| crystal | symmetry | case | theory | result | observed |
|---|---|---|---|---|---|
| red lead | P-1, no. 2 | - | r2SCAN+rVV10 | energy of formation -1.14 eV/atom | Pb3O4 (red lead, P42/mbc): formation enthalpy = -171.7 kcal/mol (298 K) |
| Fe9Ge3O16 | Pm, no. 6 | - | r2SCAN+U | volume 10.7 Å³/atom | - |
| Ni4H | P-43m, no. 215 | - | DFT (r2SCAN) | density 8.62 g/cm³; cohesive energy 4.11 eV/atom; states at Fermi level 1.251 per eV per atom | - |
| KAuTe | P63/mmc | - | DFT-PBE | volume 32.8 Å³/atom | volume = 30.36 Å³/atom (diffraction) |
| CsCoFeO4 | P312, no. 149 | - | DFT (r2SCAN) | largest atomic moment 3.25 μB; magnetisation 0.00 T; lead of parallel spins over the best other order -687 meV per magnetic atom | - |
| W2FeB6 | R-3m, no. 166 | - | DFT (r2SCAN) | largest atomic moment 2.13 μB; magnetisation 0.00 T; size of the spin polarisation at Fermi level 0.0 %; lead of parallel spins over the best other order -11 meV per magnetic atom | - |
| vanadium monosulfide | Pnma, no. 62 | ISPIN = 1 | r2SCAN+rVV10 | volume 13.4 Å³/atom | VS (Pnma): volume = 14.11 Å³/atom (diffraction) |
| FeCoPt | Imm2, no. 44 | - | DFT-PBE | net moment 1.64 μB/atom | - |
| KGe3AsS5 | P1, no. 1 | - | hybrid DFT (HSE06) | calculated band gap 2.14 eV | - |
| RaCaMo2O8 | P-3m1, no. 164 | - | hybrid DFT (HSE06) | calculated band gap 6.04 eV | - |
| Hf2NbB4N | P63/mmc | - | DFT-PBEsol | rise of pressure for each kelvin at fixed volume and 300 K by PBEsol 4.45 MPa/K | - |
| La2Si2O7 | C2/m | - | DFT (r2SCAN) | energy of formation -3.43 eV/atom | - |
| Eu2AsH2 | P-3m1 | - | DFT (r2SCAN) | volume 20.4 Å³/atom | - |
| CsKCoO3 | Cmcm | - | r2SCAN+U | energy of formation -1.33 eV/atom | - |
| GeAsTe | P-3m1 | - | r2SCAN+D4 | density 5.88 g/cm³; states at Fermi level 0.044 per eV per atom | - |
| magnesium molybdate | Imm2, no. 44 | - | DFT-PBE | net moment 0.00 μB/atom | - |
| LaCuS2 | P21/c | gap: HSE06, wavelength: 589, thickness: 500 | DFT (r2SCAN) | calculated Kane energy of the transition across the least direct gap 0.98 eV | - |
| ThMnSiC | P4/nmm, no. 129 | - | DFT (r2SCAN) | largest atomic moment 3.06 μB; magnetisation 0.00 T; size of the spin polarisation at Fermi level 0.0 %; lead of parallel spins over the best other order -72 meV per magnetic atom | - |
| CsLi3Hg2S4 | Cmme, no. 67 | - | r2SCAN+rVV10 | net moment 0.00 μB/atom | - |
| Ni3HgGeS2 | R-3m, no. 166 | - | DFT (r2SCAN) | density 7.76 g/cm³; energy above competing phases 108 meV/atom; cohesive energy 3.70 eV/atom; states at Fermi level 0.26 per eV per atom | - |
| Ca3CTe | Pm-3m, no. 221 | - | r2SCAN+rVV10 | net moment 0.00 μB/atom | - |
| marcasite lithium superoxide | - | - | DFT (r2SCAN) | density 2.41 g/cm³; energy above competing phases 40 meV/atom; cohesive energy 3.41 eV/atom | - |
| Ca2Co3O8 | P-1, no. 2 | - | r2SCAN+U+rVV10 | calculated least direct gap 1.62 eV | - |
| L12 ScGa3 | - | - | DFT (r2SCAN) | calculated band gap 0.00 eV | band gap = 0 eV (a metal, no gap) |